Calculated properties

* W2MoSi5C8 (R3m), Ge_C center (site 1 of 8), 4.17% Ge substitution: DFT (r2SCAN) lattice constant a 3.136 Å, cell parameter along the c axis 65.44 Å, average bond length at the dopant site (3 nearest neighbors) 2.277 Å, lattice volume change on a per-atom basis 2.780 %
* InSb3S2Te4 (P1): rVV10 lattice constant a 4.303 Å, length of lattice vector b 7.371 Å, cell parameter along the c axis 10.23 Å, density ρ 5.566 g/cm³, mean distance to the closest neighbouring atom 2.759 Å, mean layer spacing 9.920 Å
* ScSH (P-6m2): DFT (r2SCAN) lattice constant a 3.500 Å, cell parameter along the c axis 3.524 Å
* Ir3Si (I4/mcm): DFT (r2SCAN) lattice constant a 5.244 Å, cell parameter along the c axis 7.979 Å, density ρ 18.31 g/cm³, mean distance to the closest neighbouring atom 2.468 Å, shortest interatomic distance 2.417 Å; vs lab value: a = 5.222, c = 7.934 Å (SeTl type), density = 18.52 g/cm³ (SeTl type)
* β-dichromium nitride (P-31m), Ti_Cr center, substituted fraction x = 1/18: DFT (r2SCAN) lattice constant a 4.750 Å, cell parameter along the c axis 4.413 Å, average bond length at the dopant site (3 nearest neighbors) 1.997 Å, lattice volume change on a per-atom basis 1.292 %
* Fe3O4 (iron(II,III) oxide) (Amm2): DFT (r2SCAN) lattice constant a 9.840 Å, length of lattice vector b 2.780 Å, cell parameter along the c axis 9.833 Å
* Y6CSe5 (C2/m): DFT (r2SCAN) lattice constant a 6.961 Å, length of lattice vector b 12.03 Å, cell parameter along the c axis 6.945 Å, density ρ 5.696 g/cm³, mean distance to the closest neighbouring atom 2.666 Å, β (conventional cell) 109.4 deg
* SrAgP (P6_3/mmc), As_P center, substituted fraction x = 1/8: DFT (r2SCAN) lattice constant a 4.424 Å, cell parameter along the c axis 8.326 Å, average bond length at the dopant site (3 nearest neighbors) 2.625 Å, lattice volume change on a per-atom basis 0.880 %
* LaSc2In3 (P4/mmm), Ti substituting for Sc, 1 in 8: DFT (PBEsol) lattice constant a 3.568 Å, cell parameter along the c axis 11.19 Å, average bond length at the dopant site (14 nearest neighbors) 3.238 Å, lattice volume change on a per-atom basis -1.339 %
* Hf3RhCu2Al3 (P31m), Ga_Al center, substituted fraction x = 1/9: DFT (r2SCAN) lattice constant a 6.480 Å, cell parameter along the c axis 4.042 Å, average bond length at the dopant site (12 nearest neighbors) 2.840 Å, lattice volume change on a per-atom basis -0.172 %
* PdTaF6, sheet: DFT (r2SCAN) lattice constant a 5.011 Å, length of lattice vector b 5.840 Å, separation of the outermost nuclei along the surface normal 3.085 Å
* TiMoSe2Te2 (P3m1): r²SCAN+rVV10 lattice constant a 3.519 Å, cell parameter along the c axis 26.87 Å
* beta-zinc molybdate, Pd_Zn center, substituted fraction x = 1/4: hybrid DFT (HSE06) lattice constant a 4.726 Å, length of lattice vector b 5.817 Å, cell parameter along the c axis 4.886 Å, average bond length at the dopant site (6 nearest neighbors) 2.181 Å, lattice volume change on a per-atom basis 1.834 %
* Mg5Zn3 (P6_3/mcm), Au_Mg center (8-fold site), substituted fraction x = 1/20: DFT (r2SCAN) lattice constant a 7.948 Å, cell parameter along the c axis 5.508 Å, average bond length at the dopant site (8 nearest neighbors) 2.716 Å, lattice volume change on a per-atom basis -1.572 %
* D019 WCo3, Zn_Co center, substituted fraction x = 1/18: DFT (PBEsol) lattice constant a 5.068 Å, cell parameter along the c axis 4.061 Å, average bond length at the dopant site (12 nearest neighbors) 2.543 Å, lattice volume change on a per-atom basis 1.025 %
* TiFeIrGa (F-43m), Pt_Ir center, substituted fraction x = 1/8: DFT (r2SCAN) (remark: doubtful) lattice constant a 5.972 Å, average bond length at the dopant site (8 nearest neighbors) 2.603 Å, lattice volume change on a per-atom basis 0.799 %
* ZrMo2O8 (zirconium molybdate) (P-3m1): r²SCAN+D3(BJ) lattice constant a 5.909 Å, cell parameter along the c axis 5.695 Å
* FeAl2B2 (P4/mbm): DFT (PBEsol) lattice constant a 5.490 Å, cell parameter along the c axis 3.135 Å
* CaRuGa2 (R-3m): DFT (r2SCAN) lattice constant a 4.197 Å, cell parameter along the c axis 15.78 Å
* α-NbPd3: DFT (r2SCAN) lattice constant a 11.70 Å, cell parameter along the c axis 8.026 Å; vs lab value: a = 3.87, c = 7.96 Å (diffraction)
* Hg3Zn2Te5 (F222), I_Te center (site 2 of 3), substituted fraction x = 1/15: DFT (r2SCAN) lattice constant a 6.390 Å, length of lattice vector b 6.384 Å, cell parameter along the c axis 32.62 Å, average bond length at the dopant site (4 nearest neighbors) 3.136 Å, lattice volume change on a per-atom basis 2.181 %
* ZrTi2TaN4 (P2/m), vanadium on the Ta site, substituted fraction x = 1/4: DFT (r2SCAN) lattice constant a 5.329 Å, length of lattice vector b 3.080 Å, cell parameter along the c axis 5.349 Å, average bond length at the dopant site (6 nearest neighbors) 2.186 Å, lattice volume change on a per-atom basis -0.629 %
* Mn3Sn (P6_3/mmc), Be_Sn center, substituted fraction x = 1/6: DFT (PBEsol) lattice constant a 5.278 Å, cell parameter along the c axis 4.204 Å, average bond length at the dopant site (12 nearest neighbors) 2.537 Å, lattice volume change on a per-atom basis -4.276 %
* CeS2 (cerium disulfide) (P4/nmm), Se_S center (8-fold site), substituted fraction x = 1/16: DFT (PBEsol) lattice constant a 3.996 Å, cell parameter along the c axis 7.623 Å, average bond length at the dopant site (8 nearest neighbors) 2.827 Å, lattice volume change on a per-atom basis 0.734 %
* MgCdZn2O4 (Pm), N_O center (next to 2 Cd, 1 Mg and 1 Zn), 25% N substitution: DFT (r2SCAN) lattice constant a 5.462 Å, length of lattice vector b 3.219 Å, cell parameter along the c axis 5.893 Å, average bond length at the dopant site (4 nearest neighbors) 2.058 Å, lattice volume change on a per-atom basis 0.530 %
* La2Co4Ge3P (P4mm), Y substituting for La (next to 8 Co, 6 Ge, 4 La and 4 P), 1 in 6: DFT (PBEsol) lattice constant a 3.963 Å, cell parameter along the c axis 10.12 Å, average bond length at the dopant site (22 nearest neighbors) 3.314 Å, lattice volume change on a per-atom basis -1.501 %
* Ti2NbPt3 (Imma): DFT (r2SCAN) lattice constant a 3.973 Å, length of lattice vector b 7.926 Å, cell parameter along the c axis 11.90 Å, density ρ 13.72 g/cm³, mean distance to the closest neighbouring atom 2.768 Å, shortest interatomic distance 2.738 Å
* Fe4CoPtNi2 (Pmm2): DFT (r2SCAN) lattice constant a 3.489 Å, length of lattice vector b 3.740 Å, cell parameter along the c axis 7.362 Å
* Ta8CrMo11C8N12 (P3m1): DFT (r2SCAN) lattice constant a 5.827 Å, cell parameter along the c axis 14.17 Å
* AgHg2InTe4 (I-42m): DFT (r2SCAN) lattice constant a 6.588 Å, cell parameter along the c axis 12.86 Å
* Cr3Ga4 (C2/m): DFT (r2SCAN) lattice constant a 9.979 Å, length of lattice vector b 7.811 Å, cell parameter along the c axis 7.745 Å
* TiRh4Zn2Al (P4/mmm): DFT (r2SCAN) lattice constant a 4.233 Å, cell parameter along the c axis 6.030 Å